According to PBEsol, W3MoO12 [P4/mmm] (+0.5% biaxial strain in the (001) plane) has an energy relative to the unstrained structure of 1.117 meV atom⁻¹ and a mean in-plane stress σ_∥ (positive = tensile) of 3.284 GPa.

At the EAM (force field) level, Fe2CoPd2Ni [Amm2] shows an average volume per atom of 12.7 Å³ per atom.

In the lab, GaCo (Pm-3m) shows a volume of 11.98 Å³/atom (diffraction). At the optB86b-vdW level, B2 GaCo shows an average volume per atom of 11.6 Å³ per atom.

In experiments on BeSO4 (I-4), a = 4.49, c = 6.9 Å (diffraction) and the density is 2.5 g/cm³ (tetragonal, 298 K). According to PBEsol, alpha-beryllium sulfate has a unit cell dimension a of 4.534 angstrom, a unit-cell parameter c of 6.923 angstrom, a crystallographic density D_x of 2.452 g/cm³ and an average nearest-neighbor distance ⟨d_NN⟩ of 1.501 angstrom.

According to PBEsol, Ca2SbBr [#187] has a crystallographic density D_x of 3.216 g/cm³, an average nearest-neighbor distance ⟨d_NN⟩ of 3.016 angstrom, a unit cell dimension a of 5.278 angstrom, a unit-cell parameter c of 6.032 angstrom and an average Ca-site bond length (first coordination sphere) of 3.030 angstrom.

According to HSE06@PBE, GeSi2N4 [#160] has a calculated band gap of 3.72 eV.

According to r2SCAN, AlCrTaC [#164] (under 15 GPa pressure) has an average volume per atom of 11.9 Å³ per atom.

According to PBEsol, HgZnS2 [P3m1] (-3.6% biaxial strain in the (0001) plane) has an average volume per atom of 21.2 Å³ per atom.

At the revPBE level, Mo3W4N7 [#187] (P-6m2 site ordering, fraction of unlike pairs = 7%) (remark: doubtful: it includes the strain energy of another functional's geometry) shows an E − E(P-6m2 order, 21% unlike pairs) of 13.23 meV atom⁻¹.

At the WC level, Zn3PBi [Pmm2] (+2.4% biaxial strain in the (001) plane, other dimensions held) shows a N(E) within ~0.2 eV of E_F of 0.238 states/eV per atom and a mean in-plane stress σ_∥ (positive = tensile) of 2.511 GPa.

According to PBEsol, Sc6YN7 [#166] (ε_biax = -0.5% in the (0001) plane) has a unit cell dimension a of 3.187 angstrom, a unit-cell parameter c of 55.05 angstrom, a crystallographic density D_x of 4.699 g/cm³, an average nearest-neighbor distance ⟨d_NN⟩ of 2.252 angstrom, a shortest Y–neighbor distance in the first coordination shell of 2.346 angstrom and a d_max from Y to its first coordination shell of 2.346 angstrom.

According to PET-MAD-S 1.6 (machine-learned potential), Nb3N2 [#166] has an enthalpy of formation of -1.01 eV per atom.

At the PBEsol level, Co2IrRu [#12] (-0.8% [010] uniaxial strain) shows a net spin moment of 0.63 Bohr magnetons per atom.

According to revPBE, zinc aluminate spinel [#227] (ε_biax = +3% in the (001) plane) (remark: doubtful) has a harmonic average of the effective mass of holes over crystal directions of 0.946 mₑ.

When NbS2Cl2 (C2/m) is measured, the volume is 21.75 Å³/atom (diffraction). At the PBE+D3(BJ) level, NbS2Cl2 [#12] shows an average volume per atom of 21.2 Å³ per atom.

According to PET-OMAD-S (machine-learned potential), HgCu5 [#156] has a B_0 of 132 GPa.